Computed values

[r²SCAN+SOC] MgZnSnAl2 (space group I4mm): volume per atom = 20 Å^3/atom
[LDA] Zr2I4BrCl (space group Pm): density of states within about 0.2 eV of the Fermi energy = 0.415 states/eV per atom
[SevenNet-0 (machine-learned potential)] ScAgSe2 (space group P-421m) (remark: without LO-TO splitting): highest optical phonon frequency at Γ = 192 cm^-1
[r²SCAN] ZnMoO4 (space group Cmcm): calculated minimum direct band gap = 4.045 eV; vs measured: ZnMoO4 (P2/c): optical gap 3.17 eV (at an unstated temperature, by optical absorption, on a powder of microcrystals)
[SevenNet-0 (machine-learned potential)] BaIn2O4 (space group P21/m), +1.6% biaxial strain in the (100) plane, other dimensions held: ΔE vs. the undeformed cell = 5.512 meV per atom, avg. in-plane stress (+ = tension) = 3.223 GPa
[PBEsol] FePt8 (space group I4/mmm): density of states within about 0.2 eV of the Fermi energy = 0.969 states/eV per atom, spin polarisation near the Fermi level = -4.01 %, maximum site-projected spin moment = 3.218 Bohr magnetons
[r²SCAN] Ga8Pb (space group I4/mmm): volume per atom = 20 Å^3/atom
[r²SCAN] AlCaInSe4 (space group I-4), +1% biaxial strain in the (100) plane: harmonic mean of the directional hole effective masses = 1.244 m0, ΔE vs. the undeformed cell = 0.629 meV per atom, avg. in-plane stress (+ = tension) = 0.383 GPa
[optB88-vdW] Ag2BiSn (space group P3m1) (remark: doubtful: it includes the strain energy of another functional's geometry): ΔHf = 0.1 eV atom⁻¹
[optB88-vdW] RhTiV (space group P2/c): density of states within about 0.4 eV of the Fermi energy = 1.047 states/eV per atom
[PBEsol] Cu2I4Mn (space group Fmm2): maximum site-projected spin moment = 4.099 Bohr magnetons
[HSE06] AuGeInS2Se2 (space group C2), +1.6% uniaxial strain along [100]: calculated E_gap = 1.7 eV
[HSE06] Pb2SnO4 (space group Pnma): calculated minimum direct band gap = 3.329 eV
[PBEsol] Br6K2Pt (space group P4/mnc), +2.25% biaxial strain in the (001) plane, other dimensions held: average nearest-neighbor distance ⟨dNN⟩ = 2.689 Å, min. Br–1NN distance = 2.475 Å, d_max from Br to its first coordination shell = 2.477 Å
[PBEsol] MnNi4Ge6 (space group I-42m): volume per atom = 15 Å^3/atom
[r²SCAN] CoGa3Ni2 (space group P4/mmm): a-axis length = 2.813 Å, unit cell dimension c = 8.937 Å, volumetric mass density = 9.050 g/cc, average nearest-neighbor distance ⟨dNN⟩ = 2.480 Å
[PBEsol+DMFT] Mo2Ta (space group Fd-3m): largest local d moment surviving at long times in the paramagnet = 0.106 Bohr magnetons, largest equal-time local magnetic moment of any d shell = 1.751 Bohr magnetons, QP mass enhancement = 1.067
[r²SCAN+D4] C5H3I2N (space group Fmm2), at 3 GPa: harmonic mean of the directional hole effective masses = 0.771 m0
[rVV10] ordered Al0.75In0.25SF (space group P3m1) (remark: without LO-TO splitting): highest optical phonon frequency at Γ = 769 cm^-1
[DD-RSH-CAM] C10H7I2NO3S (space group P-1): calculated minimum direct band gap = 5.022 eV
[PET-OMAD-S (machine-learned potential)] PdSn2Sr (space group Pnma): shear modulus (VRH average) = 19.21 GPa, E_Hill = 52.11 GPa, Poisson's ratio (Voigt–Reuss–Hill average) = 0.356, longitudinal sound speed in the polycrystalline material = 3.409 km/s, transverse elastic wave velocity in the polycrystal = 1.612 km/s, Debye temperature from elastic constants = 186.6 K
[MS-PBEl] Sr2Mn3Sb2O2 (space group I4/mmm), spins ferromagnetic: density of states within about 0.4 eV of the Fermi energy = 0.398 states/eV per atom, spin polarisation near the Fermi level = -29.49 %, maximum site-projected spin moment = 4.274 Bohr magnetons; vs measured: Sr2Mn3Sb2O2 (I4/mmm): ordered moment 4.2 μB (for Mn, neutron powder diffraction)
[TM] Ni7Zn (space group Fm-3m): volume per atom = 11 Å^3/atom
[PBEsol] Al4CoCu3 (space group Cmmm): ΔHf = -0.3 eV atom⁻¹